Simulation summary

BaAg3F12 in R-3c
functional: r2SCAN
silver site moment: 0.06 μB

Na2PaSb2Se6 in C2/m
functional: r2SCAN+rVV10
protactinium site moment: 0.98 μB

Nb4MoSe9S in R3m
functional: r2SCAN+rVV10
sulfur site moment: 0.03 μB

Y2TaPt4Ga3 in P-4m2
functional: r2SCAN
yttrium site moment: 0.05 μB
tantalum site moment: 0.14 μB

L12 TaCo3 in Pm-3m
functional: r2SCAN
tantalum site moment: -0.29 μB
cobalt site moment: 0.84 μB

MgPd3 in P63/mmc
functional: r2SCAN
palladium site moment: 0.06 μB

CrMnFeSb in F-43m
functional: r2SCAN
chromium site moment: -3.10 μB
manganese site moment: 3.64 μB
iron site moment: 1.66 μB
antimony site moment: 0.05 μB

MnCoGe in Pnma
functional: r2SCAN
manganese site moment: 3.53 μB
cobalt site moment: 0.73 μB
germanium site moment: -0.09 μB
experiment: ordered moment = 3.54 μB (for Mn, 1.2 K, neutron powder diffraction), ordered moment = 0.63 μB (for Co, 1.2 K, neutron powder diffraction)